HSE06@PBE gives AlIn₂P₂As [I4̄m2] a calculated smallest direct gap of 1.630 eV.
HSE gives Ge₃Si₃N₈ [R3̄m] a calculated smallest direct gap of 4.005 eV.
r²SCAN gives a freestanding sheet of InSbSeTe₂ a calculated smallest direct gap of 1.208 eV.
GGA-PBE gives a freestanding sheet of BiSbIBr₅ (+1.5% biaxial strain in its plane) a calculated smallest direct gap of 2.537 eV.
GGA-PBEsol gives hexagonal WSi2 [P6222] (remark: doubtful: the gap is so narrow that the bands may be crossed or inverted) a calculated smallest direct gap of 0.643 eV.
LAK gives Si₃Ge₂Sn [Imm2] (-2.4% biaxial strain in the (001) plane) a calculated smallest direct gap of 0.656 eV.
In the lab, unstrained PbS0.5Se0.5 (alloy, Fm-3m) shows a band gap of 0.33 eV (300 K). HSE06@PBE gives Pb₂SSe [R3̄m] (+1% biaxial strain in the (0001) plane) a calculated smallest direct gap of 0.619 eV.
GGA-PBEsol predicts that Al8C4S3O [R3m] (+1.5% biaxial strain in the (0001) plane) has a calculated smallest direct gap of 0.311 eV.
HSE gives NaLiAs₂Se₄ [Cm] (-1% uniaxial strain along [010]) a calculated smallest direct gap of 0.899 eV.
HSE06@PBE gives SrLa₂P₂Cl₂ [Cc] (+1% biaxial strain in the (001) plane, other dimensions held) a calculated smallest direct gap of 1.972 eV.
PW91 predicts that TiSi2O6 [C222] has a calculated smallest direct gap of 4.485 eV.
In experiments on CdZn3Se4 (alloy, F-43m), the band gap is 2.46 eV (film, 15 K, photoluminescence). TPSS predicts that CdZn₃Se₄ [P4̄3m] (on the lattice of CdZn3S4) has a calculated smallest direct gap of 1.780 eV.